DFT results

We ran B3LYP on rutile (TiO2) and found that its cell volume per atom is 11 A^3/atom. Experimentally, TiO2 (P42/mnm) has a volume of 10.41 Å³/atom (diffraction).
When hcp Zn in P63/mmc is calculated with LAK, the cell volume per atom is 15 A^3/atom. In the lab, Zn (P63/mmc) shows a volume of 15.21 Å³/atom (diffraction).